compound	symmetry	system	functional	remark	result	experimental value
VAlC₂	P3m1, #156	(112̄0) face, 8.5 Å film	DFT-PBE	-	CBM depth below vacuum 4.06 eV	-
PtIr₃	Pmmn, #59	(010) face, 7.7 Å film	DFT-PBE	-	density of states within about 0.2 eV of the Fermi energy 1.364 states/eV per atom	-
Al₄CuRu	P4/mmm, #123	(101) face, 6.7 Å film	DFT-PBE	doubtful	density of states within about 0.2 eV of the Fermi energy 0.509 states/eV per atom	-
2H-VS₂	P6₃/mmc, #194	nanosheet, 1 layer	DFT (LDA)	doubtful	enthalpy of formation -1.10 eV per atom	-
frohbergite (FeTe₂)	-	(010) face, 18.8 Å film	DFT-PBE	doubtful	surface energy 0.83 J m⁻²	-
HfTa2C3	P-3m1	-	DFT-PBEsol	-	min. optical phonon freq. at Γ (imag. as negative) 109.8 1/cm	-
ZrHfSeS₃O₂	-	substitutional As impurity at the O site (As_O) (next to 1 S) in a sheet, under -2% of biaxial strain in its plane, 25% As	DFT-r2SCAN	doubtful: the moment doesn't fit the electron count, so bands are partly filled on this k-mesh	cell spin magnetic moment 0.870 μ_B; largest local spin magnetic moment μ_spin 0.210 μ_B	-
GaAl₂B₃N₃P₃	P6̄2m, #189	-	PBE+D3(BJ)	-	polycrystalline shear modulus in the Voigt-Reuss-Hill approximation 47.18 GPa; Young's modulus E in the Hill approximation 118.6 GPa; maximum phonon frequency at Γ (simulation cell) 997.1 1/cm; formation energy referenced to the P6̄m2 phases of AlBNP and GaBNP -0.623 meV atom⁻¹; Poisson's ratio from the Hill-averaged bulk and shear moduli 0.257	-
IrRu₃O₈	C2/m, #12	neutral O vacancy defect (Vac_O) (site 3 of 3), 24-atom cell, from the pure elements	PBE+rVV10L	doubtful: it includes the strain energy of another functional's geometry	E_f 3.59 eV	-
Mg₂Sr	P6₃/mmc, #194	neutral O interstitial (Oᵢ), 36-atom cell	DFT (LDA)	-	displacement d_max of the most displaced host atom 0.138 Å	-
MgCl2	-	sheet	DFT-PBEsol	-	ionization potential 7.53 eV	-
BiLi₂AsO₆	R3, #146	-	DFT (LDA)	-	bulk elastic modulus 88 GPa	-
Al₂GaN₃	P3̄m1, #164	(112̄0) face, 5.8 Å film	PBEsol+D3	-	calculated lowest direct band-gap energy E_dir 0.270 eV	Al2GaN3 (alloy, P63mc): band gap = 4.87 eV (film, optical transmittance and reflectance)
VTi₂Zr₃C₆	C2/m, #12	-	PET-OMAD-S (machine-learned potential)	-	enthalpy of formation -0.81 eV per atom	-
rock-salt YbS	Fm-3m	(001) surface, 8.5 Å film	DFT-r2SCAN	-	electron work function 2.31 eV	-
orthorhombic PdSi	-	(100) face, 11.1 Å film	DFT-PBE	-	density of states within about 0.2 eV of the Fermi energy 0.367 states/eV per atom	-
CoIrSi₂	P2₁, #4	(001) face, 4.6 Å film	DFT-PBEsol	-	nearest-neighbor distance averaged over all atoms 2.314 Å; film thickness (nucleus to nucleus) 2.858 Å; shortest nearest-neighbor distance 2.268 Å	-
GaS	R3̄m, #166	nanosheet, 3 layers	rVV10	-	CBM depth below vacuum 4.48 eV	-
ordered Si₂.₅Ge₁.₅C	I4̄m2, #119	(100) face, 7.1 Å film	DFT-PBE	-	density of states within about 0.2 eV of the Fermi energy 0.220 states/eV per atom	-
HgSiCSe	R3m, #160	nanosheet, 3 layers	PBE+D3(BJ)	-	energy of cleavage 0.45 J m⁻²	-
Ti2NbMoAl12	Pmmm	-	DFT-PBEsol	-	lattice parameter a 3.803 Å; unit-cell parameter b 7.602 Å; lattice parameter c 8.513 Å	-
FeSi-type RuSi	P2₁3, #198	(001) face, 7.0 Å film	PET-OMat-S (machine-learned potential)	-	surface energy 2.10 J m⁻²	-
Al₆Tl₆Mg₁₇	C2, #5	-	DFT (LDA)	-	lattice parameter a 15.03 Å; unit-cell parameter b 10.68 Å; lattice parameter c 10.67 Å	-
Nb₂Ta₂TiN₅	I4/mmm, #139	-	DFT-PBEsol	-	lattice parameter a 3.068 Å; lattice parameter c 21.83 Å	-